{"formula": "rutile TiO₂ with 1 O replaced by N and 1 by F in a supercell of 8 formula units", "case": "lowest-energy config. found, stress = 0, SG Cm, ideal rutile axes, a ≤ b", "xc": "r2SCAN+rVV10", "remark": "not checked against measurements", "a [Å]": 4.600, "cell parameter along the b axis [Å]": 4.600, "c [Å]": 2.971, "volume per formula unit [Å3]": 31.43, "largest cell-angle deviation Δθ_max from 90° [degrees]": 0.8}
{"formula": "orthorhombic Pca2₁ ZrO₂", "case": "(111) film, biaxial in-plane strain of -3%", "xc": "r2SCAN+rVV10", "remark": "not checked against measurements", "lattice constant a [Å]": 5.199, "unit-cell edge b [Å]": 5.010, "lattice parameter c [Å]": 5.034}
{"formula": "wurtzite-structure AlN containing 8.33 at.% calcium and 8.33 at.% tin relative to total cations", "case": "zero pressure, one Al₄₀Ca₄Sn₄N₄₈ SQS", "xc": "HSE06", "remark": "not checked against measurements", "lattice constant a [Å]": 3.191, "lattice parameter c [Å]": 5.086}
{"formula": "perovskite CaTiO₃ with 2 Ti replaced by Hf in a supercell of 8 formula units", "case": "SG P21, 1 SQS cell, unstressed, pc axes a ≤ b ≤ c", "xc": "LDA", "remark": "not checked against measurements", "a [Å]": 3.811, "cell parameter along the b axis [Å]": 3.812, "c [Å]": 3.816, "volume per formula unit [Å3]": 55.43, "average bond angle at the anions bridging octahedra [degrees]": 150.6, "largest cell-angle deviation Δθ_max from 90° [degrees]": 1.5}
{"formula": "polar orthorhombic (Pca21) HfO₂ with Ca on 6.25% of the cation sites and compensating vacancies on 3.12% of the O sites", "case": "film orientation (111), -2% biaxial strain, Hf₃₀Ca₂O₆₂ simulation cell, one quasi-random structure", "xc": "r²SCAN", "remark": "not checked against measurements", "lattice constant a [Å]": 5.211, "unit-cell edge b [Å]": 5.000, "lattice parameter c [Å]": 5.074}
{"formula": "Sc-substituted GaN in the layered hexagonal phase, kept flat, with Sc at 8.33% cation-site occupancy", "case": "zero pressure, one Ga₄₄Sc₄N₄₈ SQS", "xc": "LDA", "lattice constant a [Å]": 3.316, "lattice parameter c [Å]": 4.616}
{"formula": "planar layered-hexagonal GaN, constrained flat", "case": "film constrained in plane to the (0001) net of the wurtzite phase, equibiaxial strain -3%", "xc": "r²SCAN", "remark": "not checked against measurements", "lattice constant a [Å]": 3.088, "lattice parameter c [Å]": 5.958}
{"formula": "Er-doped wurtzite AlN with Er on 4.17% of cation sites", "case": "zero pressure, one Al₄₆Er₂N₄₈ SQS", "xc": "PBEsol", "remark": "not checked against measurements", "lattice constant a [Å]": 3.140, "lattice parameter c [Å]": 5.009}
{"formula": "polar orthorhombic (Pca21) Hf₀.₅Zr₀.₅O₂ with Ba on 3.12% of the cation sites and compensating vacancies on 1.56% of the O sites", "case": "film orientation (111), +1% biaxial strain, Zr₁₆Hf₁₅BaO₆₃ simulation cell, one quasi-random structure", "xc": "r²SCAN", "remark": "not checked against measurements", "lattice constant a [Å]": 5.310, "unit-cell edge b [Å]": 5.077, "lattice parameter c [Å]": 5.120}
{"formula": "polar orthorhombic (Pca21) ZrO2 with La on 6.25% of the cation sites and compensating vacancies on 1.56% of the O sites", "case": "(001) film at +3% biaxial strain, one quasi-random Zr30La2O63 cell", "xc": "r2SCAN+rVV10", "remark": "not checked against measurements", "lattice constant a [Å]": 5.459, "unit-cell edge b [Å]": 5.239, "lattice parameter c [Å]": 5.046}
{"formula": "rutile TiO₂ with 1 Ti replaced by Al and 1 by Ta in a supercell of 8 formula units", "case": "lowest-energy arrangement considered, (101) film with in-plane lattice parameters fixed to those of MoO₂, SG P1, axes as in ideal rutile", "xc": "r2SCAN+rVV10", "remark": "not checked against measurements; for one orientation of the dopants", "a [Å]": 4.624, "cell parameter along the b axis [Å]": 4.848, "c [Å]": 2.928, "volume per formula unit [Å3]": 32.78, "largest cell-angle deviation Δθ_max from 90° [degrees]": 2.7}
{"formula": "the 180° domain wall on (10-10) in wurtzite Al0.917Gd0.083N", "case": "the zigzag inversion boundary IDB*, one random arrangement of 216 sites", "xc": "r2SCAN+rVV10", "a_single-domain [Å]": 3.165, "c_single-domain [Å]": 5.048}
{"formula": "B-substituted AlN in the layered hexagonal phase, kept flat, with B at 16.7% cation-site occupancy", "case": "wz (0001) in-plane lattice, ε∥ = +3%, 1 SQS, Al₄₀B₈N₄₈", "xc": "LDA", "remark": "not checked against measurements", "lattice constant a [Å]": 3.092, "lattice parameter c [Å]": 4.472}
{"formula": "polar orthorhombic (Pca21) HfO₂ with 12.5% Ce on the cation sites, the dopants clustered on neighbouring sites", "case": "variable-cell relaxation to zero stress, Hf₂₈Ce₄O₆₄ supercell", "xc": "PBEsol", "lattice constant a [Å]": 5.263, "unit-cell edge b [Å]": 5.073, "lattice parameter c [Å]": 5.102}
{"formula": "wurtzite-structure GaN containing 16.7 at.% zinc and 16.7 at.% zirconium relative to total cations", "case": "zero pressure, one Ga₃₂Zn₈Zr₈N₄₈ SQS", "xc": "PBEsol", "remark": "not checked against measurements", "lattice constant a [Å]": 3.268, "lattice parameter c [Å]": 5.217}
{"formula": "Sc-doped rocksalt AlN with 50% of the cation sites substituted", "case": "zero pressure, one Al₂₄Sc₂₄N₄₈ SQS", "xc": "PBEsol", "lattice constant a [Å]": 4.284}
{"formula": "wurtzite AlN with Zn on 18.8% of the cation sites and compensating vacancies on 6.25% of the N sites", "case": "stress-free, one quasi-random Al39Zn9N45 cell", "xc": "r2SCAN+rVV10", "remark": "not checked against measurements", "lattice constant a [Å]": 3.150, "lattice parameter c [Å]": 5.030}
{"formula": "Ca-doped wurtzite ZnO with Ca on 8.33% of cation sites", "case": "zero pressure, one Zn₄₄Ca₄O₄₈ SQS", "xc": "HSE06", "remark": "not checked against measurements", "lattice constant a [Å]": 3.293, "lattice parameter c [Å]": 5.241}
{"formula": "layered hexagonal (held flat) Al0.67Sc0.33N with Si on 12.5% of the cation sites and compensating vacancies on 4.17% of the cation sites", "case": "stress-free, one quasi-random Al24Sc16Si6N48 cell", "xc": "PBEsol", "remark": "not checked against measurements", "lattice constant a [Å]": 3.415, "lattice parameter c [Å]": 4.262}
{"formula": "La-doped wurtzite Al₀.₆₇Sc₀.₃₃N with La on 8.33% of cation sites", "case": "film orientation (0001), 0% biaxial strain, Al₂₈Sc₁₆La₄N₄₈ simulation cell, one quasi-random structure", "xc": "r2SCAN+rVV10", "remark": "not checked against measurements", "lattice constant a [Å]": 3.329, "lattice parameter c [Å]": 5.099}
{"formula": "polar orthorhombic (Pca21) Hf0.5Zr0.5O2 with Ga on 6.25% of the cation sites and compensating vacancies on 1.56% of the O sites", "case": "stress-free, one quasi-random Hf15Zr15Ga2O63 cell", "xc": "PBEsol", "remark": "not checked against measurements", "lattice constant a [Å]": 5.235, "unit-cell edge b [Å]": 5.023, "lattice parameter c [Å]": 5.054}
{"formula": "rs-GaN with 25 cation% Mg and 12.5 cation% Ta", "case": "zero pressure, one Ga₃₀Mg₁₂Ta₆N₄₈ SQS", "xc": "PBEsol", "remark": "not checked against measurements", "lattice constant a [Å]": 4.286}
{"formula": "a (110) superlattice of rutile TiO2 and GeO2", "case": "1 and 1 cation planes in turn, stress-free, space group Pmm2, the ideal rutile cell's axes a ≤ b", "xc": "PBEsol", "remark": "not checked against measurements", "a [Å]": 4.529, "cell parameter along the b axis [Å]": 4.529, "c [Å]": 2.901, "volume per formula unit [Å3]": 29.75, "largest cell-angle deviation Δθ_max from 90° [degrees]": 0.1}
{"formula": "ThCr2Si2-type LaIr₂Si₂", "xc": "r²SCAN", "a [Å]": 4.127, "c [Å]": 10.371, "experiment": "a = 4.094, c = 10.248 Å (diffraction)"}